Calculated properties

RhYH6 (R-3m) was studied in DFT-PBEsol, where its volumetric mass density equals 5.208 g/cm3, its avg. NN distance r_NN equals 1.735 angstrom, its unit-cell parameter a equals 4.388 angstrom, its unit-cell edge length c equals 11.35 angstrom and its mean distance between the yttrium site and the 12 closest atoms equals 2.410 angstrom.
Within DFT-PBEsol, TiZr2Ru (I4/mmm) is found to have a mean atomic volume of 18.0 A^3/atom.
GaAlP2O8 (C2) was studied in r2SCAN+D3(BJ)-ATM, where its static k value equals 4.4.
1T-SnSe2 (under uniaxial strain of +1.5% in the [11-20] direction) was studied in rVV10, where its E(ε) − E(0) equals 1.373 meV/atom and its uniaxial stress σ (positive in tension) equals 1.065 GPa.
Within vdW-DF2, Ca2P (R-3m) is found to have a mean atomic volume of 35.5 A^3/atom.
Within DFT-PBEsol, Ti3Ge (Pm-3m) is found to have a formation energy from the elements of -0.45 eV atom⁻¹.
Within SevenNet-0 (machine-learned potential), Zn3Zr2Si (Pmm2) (remark: without LO-TO splitting) is found to have a top zone-centre optical mode of 347 cm^-1.
Zn4S2SeTe (I-4) was studied in DFT-HSE06, where its theoretical band gap equals 2.56 eV.
Within HSE06+BSE, In2SrO4 (Cmcm) is found to have a refractive index at λ = 589 nm from the Bethe–Salpeter equation of 2.187.
CuKO (I4/mmm) (-1.5% (001) biaxial strain) was studied in DFT-PBEsol, where its wavenumber of the lowest-lying optical phonon at the Brillouin zone centre (negative if imaginary) equals 55.95 cm^-1.
PdHf2N (R3m) was studied in DFT-PBEsol, where its wavenumber of the lowest-lying optical phonon at the Brillouin zone centre (negative if imaginary) equals 82.14 cm^-1, its phonon-induced electrical resistivity parallel to the basal plane at room temperature equals 33.37 μΩ cm, its phonon-induced electrical resistivity in the c direction at room temperature equals 181.5 μΩ cm, its electron-phonon coupling parameter equals 0.436 and its 300 K electron mean free path equals 3.832 nm.
Within DFT-r2SCAN, TiPtRhZn (I-4m2) is found to have a volumetric mass density of 11.96 g/cm3, an avg. NN distance r_NN of 2.671 angstrom, a unit-cell parameter a of 4.043 angstrom, a unit-cell edge length c of 6.984 angstrom and a mean distance between the rhodium site and the 12 closest atoms of 2.734 angstrom.
CuSiSbS (R3m) was studied in DFT-r2SCAN, where its θ_D from elastic constants equals 339.2 K.
Cr4PdGaS8 (F-43m) was studied in PBEsol+DMFT, where its largest long-lived d-shell local moment in the paramagnetic state equals 3.085 μB and its largest instantaneous d-shell magnetic moment equals 3.322 μB.
Within SevenNet-l3i5 (machine-learned potential), Pd3Sc2Ca (P4/mmm) (remark: without LO-TO splitting) is found to have a top zone-centre optical mode of 230 cm^-1.
MnP-type NiSi (Pnma) was studied in DFT-PBEsol, where its mean atomic volume equals 11.8 A^3/atom. Experimentally, it has a volume of 12.10 Å³/atom (diffraction).
Within SevenNet-l3i5 (machine-learned potential), ZrPd2O6 (P-31m) (+1% uniaxial strain along [1-100]) is found to have an E(ε) − E(0) of 0.679 meV/atom and a uniaxial stress σ (positive in tension) of 1.853 GPa.
AlNaCs2Br6 (Fm-3m) was studied in DFT-r2SCAN, where its mean atomic volume equals 32.4 A^3/atom.
PdAuTi6 (Pm-3) was studied in r2SCAN+SOC, where its DOS within ~0.2 eV of E_F equals 1.122 states/eV per atom.
Sr2Cu2In (Immm) was studied in DFT-PBEsol, where its mean atomic volume equals 24.5 A^3/atom.
TiHf2N (P63/mmc) was studied in DFT-PBEsol, where its mean atomic volume equals 15.8 A^3/atom.
Ga3AlN2P2 (P3m1) (on the lattice of Ga3AlN2As2) was studied in r2SCAN+rVV10, where its DOS within ~0.2 eV of E_F equals 0.061 states/eV per atom.
Within DFT-r2SCAN, Ti3Te (P63/mmc) is found to have a mean atomic volume of 17.5 A^3/atom.
Within r2SCAN+D3(BJ), GaIn3Se2S2 (R3m) (at a pressure of 4.5 GPa) is found to have a ΔV/V_0 of -10.18 %.
Ga5P4Sb (I-4m2) was studied in DFT-PBEsol, where its elastic constant C13 equals 54.04 GPa, its elastic constant C33 equals 120.0 GPa, its elastic constant C44 equals 56.70 GPa, its Poisson's ratio from the Hill-averaged bulk and shear moduli equals 0.247, its Vickers hardness (empirical model) equals 7.010 GPa and its speed of sound (longitudinal, polycrystalline) equals 5.501 km s⁻¹.
ZnNaRbSe2 (I-4m2) was studied in DFT-r2SCAN, where its lattice thermal conductivity at room temperature, averaged over x, y and z equals 0.666 W/m-K, its κ_L (⊥ c, 300 K) equals 0.761 W/m-K, its c-axis lattice thermal conductivity at room temperature equals 0.477 W/m-K and its Tr(κ_L)/3 at room temperature with zero isotopic mass variance equals 0.668 W/m-K.
Within DFT-r2SCAN, LaHfTaO6 (P42nm) is found to have a formation energy from the elements of -3.48 eV atom⁻¹.
Within r2SCAN+D3(BJ), 2H-WS2 (P63/mmc) (under uniaxial strain of +2% in the [11-20] direction) is found to have a unit-cell parameter a of 3.174 angstrom, a unit-cell edge length c of 12.36 angstrom, a volumetric mass density of 7.546 g/cm3, an avg. NN distance r_NN of 2.399 angstrom, a shortest S–neighbor distance in the first coordination shell of 2.399 angstrom and a longest S bond length in the first coordination shell of 2.416 angstrom. As measured, unstrained WS2 (hexagonal, P63/mmc) has a density of 7.55 g/cm³ (x-ray). As measured, unstrained WS2 (tungstenite, P63/mmc) has a = 3.18 Å.
Within DFT-HSE06, AlIn3P3As (Cm) is found to have a theoretical lowest direct band-gap energy E_dir of 1.535 eV.
HfSiGe2O8 (Cmm2) was studied in r2SCAN+rVV10 (remark: doubtful: it includes the strain energy of another functional's geometry), where its formation energy from the elements equals -2.53 eV atom⁻¹.
GaZnNb4C2 (P-6m2) was studied in rev-vdW-DF2, where its DOS within ~0.2 eV of E_F equals 0.390 states/eV per atom.
Within DFT-r2SCAN, GaAu2Ca2 (C2/m) is found to have a unit-cell parameter a of 7.323 angstrom, a b of 8.923 angstrom, a unit-cell edge length c of 4.378 angstrom, a volumetric mass density of 7.859 g/cm3, an avg. NN distance r_NN of 2.848 angstrom and a mean separation ⟨d⟩ between gold and its 10 closest neighbors of 3.001 angstrom.